Formula, Symmetry, experimental value, Functional, Average volume per atom [Å³/atom]
MgIn, R-3m, MgIn (P4/mmm): volume = 23.03 Å³/atom (diffraction), DFT (LDA), 23